{"formula": "TiNbRu6", "sg": "P4/mmm", "xc": "r²SCAN", "cell volume per atom [Å³/atom]": 14.3}
{"formula": "Ga3GeCN3", "sg": "Pm", "case": "under an applied pressure of 1.5 GPa", "xc": "GGA-PBEsol", "cell volume per atom [Å³/atom]": 11.4}
{"formula": "Mg3SnS4", "sg": "P4/mmm", "xc": "PET-OMAD-S (machine-learned potential)", "bulk modulus [GPa]": 68}
{"formula": "Hf2ZnIn", "sg": "P4/mmm", "xc": "r²SCAN", "cell volume per atom [Å³/atom]": 19.5}
{"formula": "Sc2In3YN6", "sg": "C2/m", "xc": "PET-OMAD-S (machine-learned potential)", "bulk modulus [GPa]": 178}
{"formula": "HfPd6Zn", "sg": "P4/mmm", "xc": "GGA-PBEsol", "single-crystal elastic constant C33 [GPa]": 232.9, "single-crystal elastic constant C44 [GPa]": 100.8, "ν (Hill average)": 0.342, "aggregate compressional wave velocity VP [km s⁻¹]": 4.759, "S-wave velocity of the polycrystalline material [km s⁻¹]": 2.330, "θD from the mean sound velocity [K]": 316.8}
{"formula": "cubic TiAl3", "experimental value": "TiAl3 (I4/mmm): Poisson's ratio 0.16 (single crystal), Debye temperature 681 K (single crystal, 295 K, from elastic constants, ultrasonic velocities)", "xc": "r²SCAN", "ν (Hill average)": 0.221, "aggregate compressional wave velocity VP [km s⁻¹]": 8.018, "S-wave velocity of the polycrystalline material [km s⁻¹]": 4.797, "θD from the mean sound velocity [K]": 634.4}
{"formula": "InGa3AsSb3", "sg": "R3m", "xc": "HSE", "calculated energy gap [eV]": 0.00}